chalcopyrite AgGaSe2 by r²SCAN → calculated energy band gap 0.81 eV; vs measured: band gap 1.77 eV (optical transmission edge)
Ge2Pb9C5 (space group No. 160) by PET-OMAD-S (machine-learned potential) → heat of formation 1.01 eV/atom
GaIn3AlN5 (space group No. 160), constrained to the ScIn3AlN5 lattice by r²SCAN → average nearest-neighbor distance ⟨dNN⟩ 2.047 Å, average distance from the Ga site to its 4 nearest neighbors 2.042 Å
ordered SnSe0.5Te0.5, atomically thin sheet, +2% in-plane biaxial strain by evGW0@r2SCAN → calculated smallest direct gap 2.000 eV